| Crystal | Symmetry | Case | Method | Result | expt. |
|---|---|---|---|---|---|
| Dy2Ni3Si5 | Ibam | - | PBE | a 9.576 Å; b lattice parameter 11.13 Å; cell parameter along the c axis 5.637 Å | a = 9.527, b = 11.058, c = 5.615 Å (polycrystal, 15 K, neutron powder diffraction just above the Néel point, on the paper's own axes) |
| NbTiN2 | P4/mmm, tetragonal | -1.5% (001) biaxial strain | PBE | a 3.028 Å; cell parameter along the c axis 4.356 Å; mass per unit volume 7.018 g/cm3; mean NN distance 2.141 Å; minimum first-shell distance around Ti 2.141 Å; distance from Ti to its farthest first-shell neighbor 2.178 Å | - |
| Si7C | C2/m | - | r2SCAN | a 24.02 Å; b lattice parameter 3.646 Å; cell parameter along the c axis 6.365 Å; mass per unit volume 2.496 g/cm3; mean NN distance 2.140 Å; angle β between the conventional lattice vectors a and c 95.20 deg | - |
| TaInS2Se2 | Pm, monoclinic | -0.5% (100) biaxial strain | PBE+D3(BJ) | a 5.833 Å; b lattice parameter 3.598 Å; cell parameter along the c axis 6.650 Å; mass per unit volume 6.166 g/cm3; mean NN distance 2.522 Å; minimum first-shell distance around Ta 2.405 Å | - |
| Hg3Li | P63/mmc, hexagonal | +1.2% (0001) biaxial strain | PBEsol | a 6.318 Å; cell parameter along the c axis 4.706 Å; mass per unit volume 12.43 g/cm3; mean NN distance 2.945 Å; minimum first-shell distance around Li 2.945 Å; distance from Li to its farthest first-shell neighbor 3.159 Å | unstrained Hg3Li (Ni3Sn type, P63/mmc): a = 6.25 Å |
| WTaCN | R3m, rhombohedral | +1.5% uniaxial strain parallel to [0001] | PBEsol | a 3.104 Å; cell parameter along the c axis 15.44 Å; mass per unit volume 15.11 g/cm3; mean NN distance 2.135 Å; minimum first-shell distance around C 2.077 Å; distance from C to its farthest first-shell neighbor 2.173 Å | - |
| VTa2Co2O8 | C2/c, monoclinic | - | PBE+U | a 19.39 Å; b lattice parameter 5.993 Å; cell parameter along the c axis 5.249 Å; angle β between the conventional lattice vectors a and c 90.40 deg | - |
| SnGa2Co6Mn3 | P-3m1, trigonal | -2.4% uniaxial strain parallel to [0001] | PBEsol | a 4.066 Å; cell parameter along the c axis 9.705 Å; mass per unit volume 9.281 g/cm3; mean NN distance 2.381 Å; minimum first-shell distance around Mn 2.350 Å; distance from Mn to its farthest first-shell neighbor 2.888 Å | - |
| Ga3AlO6 | Cm | -1.5% biaxial strain in the (010) plane | PBEsol | a 12.01 Å; b lattice parameter 3.053 Å; cell parameter along the c axis 5.681 Å; mass per unit volume 5.447 g/cm3; mean NN distance 1.824 Å; minimum first-shell distance around Al 1.765 Å | - |
| FeMgGeO4 | Pnma, orthorhombic | - | PBE+U | a 10.61 Å; b lattice parameter 6.194 Å; cell parameter along the c axis 4.976 Å | - |
| Ni2PAsSe6 | Cm, monoclinic | - | rev-vdW-DF2 | a 6.231 Å; b lattice parameter 10.78 Å; cell parameter along the c axis 6.468 Å; mass per unit volume 5.529 g/cm3; mean NN distance 2.352 Å; angle β between the conventional lattice vectors a and c 105.5 deg | - |
| Au4Pd | C2/m, monoclinic | +1.5% (010) biaxial strain | PBEsol | a 9.573 Å; b lattice parameter 2.838 Å; cell parameter along the c axis 7.058 Å; mass per unit volume 17.94 g/cm3; mean NN distance 2.830 Å; minimum first-shell distance around Pd 2.829 Å | - |